Calculated properties

Task: estimate the r²SCAN result for Rb$_6$W$_2$MoO$_{12}$ [No. 12].
Answer: formation energy from the elements -2.3 eV per atom

As measured, Ti6Si2B (P-62m) has a volume of 14.86 Å³/atom (diffraction).
Task: estimate the r2SCAN+rVV10 result for Ti6Si2B [P-62m].
Answer: mean atomic volume 14 A^3/atom

Task: estimate the r²SCAN result for PaAs$_2$ [No. 129].
Answer: formation energy from the elements -1.1 eV per atom

Task: estimate the r²SCAN result for LiCuPtO$_2$ [No. 63].
Answer: mean atomic volume 10 A^3/atom